We ran r²SCAN's bands fitted to HSE06's (with spin-orbit coupling) on K$_2$ZnTe$_2$ (Ibam, orthorhombic) and found that its HSE06+SOC band gap of the bands used is 2.66 eV.
When Zr9Mo4Co (P63/mmc) is calculated with r2SCAN, the resistivity × mean free path (ρλ) is 26.4 10⁻¹⁶ Ω m², the best-axis ρλ product is 23.7 10⁻¹⁶ Ω m², the ρλ along the worst axis is 28.0 10⁻¹⁶ Ω m² and the transport spin polarization (negative if minority spins dominate) is 0.00 %.
In experiments on Te (P3121), the bulk modulus is 24 GPa. We ran r²SCAN+rVV10, Reuss's bound at 300 K on trigonal tellurium and found that its vdW-corrected r2SCAN Reuss bound on the bulk modulus at T = 300 K is 17.3 GPa.
We ran r2SCAN on TlIn$_2$GaTe$_4$ (I222, orthorhombic) and found that its enthalpy of formation is -0.42 eV/atom.
We ran r2SCAN on the (20-21) surface of Li2BaPb3 (P6/mmm) and found that its specific surface energy is 0.52 J/m^2.
We ran HSE06 on AsSeS (P2$_1$/c, monoclinic) and found that its computed minimum direct band gap is 1.35 eV.
When MnFe$_4$Si$_3$ (Im$\bar{3}$m, cubic) is calculated with r2SCAN, the compression modulus is 268 GPa.
We ran r²SCANh on AgMg$_2$GaS$_4$ (I$\bar{4}$2m, tetragonal) and found that its average volume per atom is 22.1 Å³ per atom.
When SrPd$_3$Ga$_2$ (P6/mmm, hexagonal) is calculated with r2SCAN, the compression modulus is 111 GPa.
Experimentally, BiFeO3 (R3c) has a volume of 12.40 Å³/atom (10 K, diffraction). When rhombohedral bismuth ferrite is calculated with r2SCAN, the average volume per atom is 12.4 Å³ per atom.
We ran Boltzmann equation in r²SCAN+rVV10 on CoNbO$_4$ (C2/m, monoclinic) and found that its wave-like tunneling fraction of the lattice thermal conductivity at 300 K from the Boltzmann transport equation with r2SCAN is 1.03 %, its anisotropy factor κ$_{lat}$(max)/κ$_{lat}$(min) at T = 300 K from the BTE with the r2SCAN meta-GGA is 1.34, its lowest directional κ$_L$ at 300 K (r2SCAN, phonon BTE) is 23.74 W m-1 K-1, its average relative linewidth ⟨Γ/ω⟩ at 300 K from the r2SCAN phonon Boltzmann equation is 0.75 % and its isotropically averaged lattice contribution to the thermal conductivity at 300 K (vdW-corrected r2SCAN) is 26.8 W m-1 K-1.
When SrBi$_2$O$_4$ (C2/m, monoclinic) is calculated with r2SCAN, the ε$_∞$ (r2SCAN) is 4.65.
When Ni$_2$InSbO$_6$ (R3, rhombohedral) (gap: HSE06, wavelength: 589, thickness: 500) is calculated with r²SCAN+U with independent particles and HSE06's gap, the spread of the absorption onset energy E$_{onset}$ between polarisations is 0.10 eV, the linear absorption coefficient at a wavelength of 589 nm is 0.00 per μm, the maximum theoretical power conversion efficiency (PCE) of a solar absorber layer 500 nm thick is 1.7 %, the high-frequency dielectric constant ε$_∞$ in the independent-particle approximation is 4.14 and the V$_d$ is 25.6.
When Sc$_3$SnO (201) (P4/mbm, tetragonal) is calculated with r2SCAN, the specific surface energy is 1.11 J/m^2.
In experiments on RhSi (Pnma), the density is 8.071 g/cm³ (MnP type, X-ray density). When RhSi (Pnma) is calculated with r2SCAN, the calculated density is 7.96 g/cm^3, the formation energy ΔE$_{cp}$ relative to the most competing phases is -49 meV/atom, the cohesive energy (E$_{coh}$) is 5.90 eV/atom and the DOS(E$_F$) is 0.27 per eV per atom.
When a (110)-oriented surface of Al$_2$SnCl$_8$ (tin(II) tetrachloroaluminate) (C2/c, monoclinic) is calculated with r²SCAN+rVV10 (remark: perhaps lowered by a distortion), the specific surface energy is 0.14 J/m^2.
When GdSn (001) (Cmcm, orthorhombic) is calculated with r2SCAN, the specific surface energy is 0.94 J/m^2.
When GeSeS (P2$_1$/c, monoclinic) is calculated with HSE06, the net magnetization is 0.00 Bohr magnetons per atom.
We ran phonons alone in r²SCAN, at 300 K on LaCoGeN (P4/nmm, tetragonal) and found that its conduction-electron mean free path at 300 K calculated with r2SCAN plus any correction for spin-orbit interaction is 4.7 nm and its electron-phonon resistivity ρ$_e$-ph at T = 300 K is 48.03 μΩ cm.
When a (001)-oriented surface of rhodium(III) oxide(II) is calculated with r2SCAN, the specific surface energy is 1.89 J/m^2.
When Bi$_6$SeO$_{12}$ (R$\bar{3}$, rhombohedral) is calculated with r²SCAN+rVV10, the average volume per atom is 14.9 Å³ per atom.
In the lab, LiNbO3 (R3c) shows a smallest direct gap of 3.9 eV (single crystal, 298 K, direct transition). When ferroelectric lithium niobate (R3c, rhombohedral) is calculated with HSE06, the computed minimum direct band gap is 5.10 eV.
When MoRu$_3$ (P$\bar{6}$m2, hexagonal) is calculated with r2SCAN, the fraction of the positive contribution to thermal expansion canceled by modes with negative Grüneisen parameters at 300 K (r2SCAN) is 0.00 %, the α$_V$/3 at 300 K (r2SCAN, full QHA) is 7.5 ×10⁻⁶ K⁻¹ and the Eα² at 300 K (Young's modulus E, mean linear CTE α from r2SCAN) is 20.0 J/(m³ K²).
When LaMg2ZnP3 (P63/mmc) is calculated with derived from AMSET without the carriers' screening of phonons (r²SCAN's bands fitted to HSE06's, with spin-orbit coupling), and from the phonons' Boltzmann equation (r²SCAN), the ZT_max (p-type, T = 600 K, κ$_{ph}$ scaled from 300 K) is 0.1133.